Calculated properties

[PET-OMat-S (machine-learned potential)] trigonal In₂Ga₃Al₃N₈ (P3m1) (remark: without LO-TO splitting): highest phonon wavenumber at q = 0 (without LO–TO splitting) = 752 cm^-1
[PET-OMAD-S (machine-learned potential)] SnSi6C2Ge5 (R3m) (remark: without LO-TO splitting): highest phonon wavenumber at q = 0 (without LO–TO splitting) = 735 cm^-1
[HSE06] tetragonal Pd₂CuSn (P4/mmm) (remark: without LO-TO splitting): highest phonon wavenumber at q = 0 (without LO–TO splitting) = 196 cm^-1
[PBEsol] rhombohedral Mn₆NO (R3̄) (remark: not the ground state; doubtful; without LO-TO splitting): highest phonon wavenumber at q = 0 (without LO–TO splitting) = 655 cm^-1
[rVV10] C9H5N (P-1), at 2 GPa (remark: without LO-TO splitting): highest phonon wavenumber at q = 0 (without LO–TO splitting) = 3148 cm^-1
[PET-OMat-S (machine-learned potential)] cubic MgHf₃N (Pm3̄m) (remark: without LO-TO splitting): highest phonon wavenumber at q = 0 (without LO–TO splitting) = 521 cm^-1
[PET-OMat-S (machine-learned potential)] tetragonal MoRhCo₆ (P4/mmm) (remark: without LO-TO splitting): highest phonon wavenumber at q = 0 (without LO–TO splitting) = 222 cm^-1
[PET-OMat-S+D3(BJ) (machine-learned potential)] PbZn6S7 (R3m) (remark: without LO-TO splitting): highest phonon wavenumber at q = 0 (without LO–TO splitting) = 346 cm^-1
[rVV10] COS (R3m), at 1.5 GPa (remark: without LO-TO splitting): highest phonon wavenumber at q = 0 (without LO–TO splitting) = 1959 cm^-1; vs expt.: COS (R3m): highest zone-centre phonon 2004 cm⁻¹ (film, 65 K, infrared transmission at normal incidence)
[PBEsol] cubic Sr₃CaO (Pm3̄m) (remark: without LO-TO splitting): highest phonon wavenumber at q = 0 (without LO–TO splitting) = 181 cm^-1
[PET-OMat-S (machine-learned potential)] rhombohedral TaRuNiSi₃ (R3m) (remark: without LO-TO splitting): highest phonon wavenumber at q = 0 (without LO–TO splitting) = 324 cm^-1
[PET-OMat-S (machine-learned potential)] monoclinic Mn₄P₃ (C2/m) (remark: without LO-TO splitting): highest phonon wavenumber at q = 0 (without LO–TO splitting) = 468 cm^-1